Computed values

When cubic CaSnO<sub>3</sub> is calculated with PBE0@PBE, the computed lowest direct bandgap is 5.230 eV.
We ran DFT (r2SCAN) on ordered CdS<sub>0.25</sub>Se<sub>0.5</sub>Te<sub>0.25</sub> (#6) and found that its computed lowest direct bandgap is 0.728 eV.
We ran r2SCAN+rVV10 on In1 Nb1 O4 (#119) (using the ScNbO<sub>4</sub> cell parameters) and found that its computed lowest direct bandgap is 2.932 eV.
When Mg1 S3 Zn2 (#156) is calculated with PBE0, the computed lowest direct bandgap is 4.146 eV.
When ordered Sn<sub>0.5</sub>Ge<sub>0.5</sub>F<sub>4</sub> (#12) is calculated with PBE0, the computed lowest direct bandgap is 6.525 eV.
When Bi1 Ca1 Mg2 P1 (#156) (biaxially strained by +2.4% in the (11-20) plane) is calculated with GW (G0W0@LDA), the computed lowest direct bandgap is 0.706 eV.
Experiment gives unstrained AlN (wurtzite, P63mc) a band gap of 6.1 eV (0 K). When w-AlN (biaxially strained by +1.2% in the (0001) plane) is calculated with DFT (r2SCAN), the computed lowest direct bandgap is 4.623 eV.
We ran HSE06@PBE on a sheet of Al2BN3 (+1% biaxial strain in its plane) and found that its computed lowest direct bandgap is 4.316 eV.
We ran GW (G0W0@PBE) on cubic PbTiO3 (Pm-3m) (started as Pmmm) and found that its computed lowest direct bandgap is 2.845 eV.
When Cd0.25Zn0.75O (alloy, P63mc) is measured, the band gap is 2.46 eV (film, near-band-edge luminescence). We ran HSE06@PBE on ordered Cd<sub>0.25</sub>Zn<sub>0.75</sub>O (#156) (biaxially strained by +0.75% in the (0001) plane) and found that its computed lowest direct bandgap is 1.738 eV.
When a nanosheet of Ga1 S1 (using the GaSe cell parameters) is calculated with PW91, the computed lowest direct bandgap is 1.441 eV.
We ran GW (G0W0@PBE) on Br3 Li6 N1 (#87) (initial space group Cm) and found that its computed lowest direct bandgap is 3.845 eV.
When a nanosheet of As1 Bi1 Se2 Te1 is calculated with DFT-PBEsol, the computed lowest direct bandgap is 1.219 eV.
In experiments on Ba2BiTaO6 (R-3), the band gap is 3.2 eV (film, 40 nm, optical absorption). When Ba2BiTaO6 (Pmm2) is calculated with DFT (r2SCAN), the computed lowest direct bandgap is 2.625 eV.
In experiments on CrSi2 (P6422), the smallest direct gap is 0.67 eV (optical absorption). When C40 CrSi<sub>2</sub> is calculated with GW (G0W0@PBE), the computed lowest direct bandgap is 0.648 eV.
We ran HSE06+D3(BJ) on As3 Ga6 N1 P2 (#157) and found that its computed lowest direct bandgap is 0.432 eV.